DFT results

| compound | space group | observed | theory | result |
|---|---|---|---|---|
| TlC2O2 | C2/m | - | DFT (r2SCAN) | optical permittivity ε_opt 4.32 |
| elpasolite Cs2LiLaCl6 | Fm-3m | - | r2SCAN+rVV10 | pressure coefficient of the mean refractive index 22.37 10⁻³ per GPa; maximum stress-optic constant C 2.16 per TPa; maximum acousto-optical figure of merit n⁶p²/(ρv³) for longitudinal sound waves 9.43 10⁻¹⁵ s³/kg; max. Brillouin FOM (n⁷p²/ρv) 188 10⁻⁹ m² s/kg |
| tetragonal zirconia | - | - | DFT (r2SCAN) | Fröhlich electron–LO-phonon coupling constant α for the conduction band 2.49; binding energy of the large electron polaron 175.2 meV; high-frequency dielectric constant ε∞ used in the polaron model 5.07; static dielectric constant ε0 in the Fröhlich polaron model 55.9; average energy of the polar LO modes 68 meV |
| KNbOBr4 | C2 | - | r2SCAN+rVV10 | D_calc 4.10 g cm⁻³; ΔE vs. competing phases -19 meV per atom; E_coh 4.06 eV/atom |
| ordered GaI0.5Br0.5 | Amm2 | - | r2SCAN+D4 | enthalpy of formation -0.39 eV/atom |
| PdRu2Zr3 | Cmmm | - | DFT-PBE | magnetic moment per atom 0.00 μB/atom |
| Hg4SbF5 | C2 | - | an independent-particle absorption spectrum (r2SCAN+rVV10, shifted to HSE06's gap) | birefringence at 589 nm 1.413; n(589 nm) 2.83; calculated absorption onset relative to the band gap 0.06 eV |
| BeNi3Si4 | R-3m | - | a learned potential, on a structure that the potential relaxed and DFT didn't | equilibrium volume V0 from ML force field relaxation only (no DFT relaxation) 11.86 Å3/atom; MLFF formation energy E_form of the MLFF-optimised structure without DFT re-optimisation -0.393 eV/atom; ΔE_MLIP vs. competing phases (MLIP-relaxed, not DFT-relaxed) 5 meV per atom |
| YTlSe2 | R3m | - | hybrid DFT (HSE06) | calculated bandgap energy 1.57 eV |
| BeHfSi | P6_3/mmc | - | DFT-PBEsol | electrical resistivity at 300 K 13.4 μΩ·cm |
| half-Heusler RuZrTe | - | - | hybrid DFT (HSE06) | calculated bandgap energy 1.75 eV |
| BiAgRb2 | P6_3/mmc | - | r2SCAN+rVV10 | magnetic moment per atom 0.00 μB/atom |
| ErSc3O6 | Ibca | - | DFT-PBEsol | optical permittivity ε_opt 4.50; minimum optical phonon frequency at q = 0 105 cm-1; max. Gamma-point phonon frequency (incl. LO/TO splitting) 685 cm-1; mean infrared-active phonon frequency 312 cm-1 |
| InBa2O3Cl | P4/nmm | - | the Bethe-Salpeter equation (on r2SCAN's bands, from G0W0's gap) | calculated E_opt (lowest bright exciton, QP gap from G0W0) 4.27 eV |
| NaNbO2 | P63/mmc | - | DFT (r2SCAN) | electron DOS mass 4.48 m₀; effective electron mass mn* in the direction of lowest mass 1.22 m₀; electron effective mass in the heaviest direction 1.81 m₀; energy separation to the next conduction band at the CBM 0.33 eV; DOS effective mass md* for holes 0.76 m₀; mh* along the lightest direction 0.59 m₀ |
| 12R-AlNaCs2F6 | - | - | DFT (r2SCAN) | optical permittivity ε_opt 2.19 |
| GeOs2AsS2 | Cm | - | r2SCAN, on the structure from r2SCAN | electronic contribution to the dielectric constant (r2SCAN) 17.67 |
| NaAu (sodium auride) | R-3m | - | isotropic Eliashberg theory in PBEsol | isotropic Eliashberg Tc 0.0 K |
| PbHfO3 (lead hafnate) | Ima2 | PbHfO3 (perovskite, Pbam): band gap = 3.4 eV (optical measurement) | hybrid DFT (HSE06) | calculated bandgap energy 3.91 eV |
| ε-Ag3Sn | Pmmn | volume = 18.49 Å³/atom (diffraction) | r2SCAN, at 300 K with vibrations | equilibrium volume at 300 K (r2SCAN + phonons) 19.23 Å3/atom |
| LiNiSb | R-3m | - | DFT (r2SCAN) | mean absorption cross section per unit volume of a small sphere in water at wavelengths from 700 to 1350 nm 7.7 μm² per μm³; mean absorption cross section per unit volume of a small sphere in water at wavelengths from 400 to 700 nm 31.9 μm² per μm³ |
| CaH | P4/nmm | - | r2SCAN+rVV10 | enthalpy of formation -0.50 eV/atom |
| MgTiF6 (magnesium hexafluorotitanate) | Fm-3m | - | r2SCAN, of the electrons alone, at long wavelengths | optical refractive index 1.460; birefringence 0.000 |
| NaSrBiF6 | P3 | - | DFT (r2SCAN) | D_calc 5.83 g cm⁻³; ΔE vs. competing phases -10 meV per atom; E_coh 4.42 eV/atom |
| KBF4 (potassium tetrafluoroborate) | I4_1/amd | - | DFT (r2SCAN) | optical permittivity ε_opt 1.76 |
| ZnMnCaP2 | P3m1 | - | DFT (r2SCAN) | mean atomic volume 19.2 Å3/atom |
| In2ICl | R-3m | - | r2SCAN+rVV10 | electron DOS mass 0.32 m₀; effective electron mass mn* in the direction of lowest mass 0.31 m₀; electron effective mass in the heaviest direction 0.35 m₀; energy separation to the next conduction band at the CBM 0.96 eV; DOS effective mass md* for holes 0.66 m₀; mh* along the lightest direction 0.27 m₀ |
| TaS2 | P63/mmc | plasma energy = 2.98 eV (roughly, in the basal plane, from the integrated optical conductivity, on a single crystal) | r2SCAN, from the optical spectrum | free-carrier plasma energy 2.11 eV |
| SnYLi2 | F-43m | - | DFT (r2SCAN) | D_calc 4.11 g cm⁻³; E_coh 3.08 eV/atom; density of states at the Fermi level 0.502 per eV per atom |
| hilgardite-1A (Ca2B5O9Cl·H2O) | - | - | DFT (r2SCAN) | magnetic moment per atom 0.00 μB/atom |
| AcTe2 | P4/nmm | - | DFT (LDA) | mean atomic volume 32.5 Å3/atom |
| Ba2H3I | P-3m1 | - | r2SCAN+rVV10 | magnetic moment per atom 0.00 μB/atom |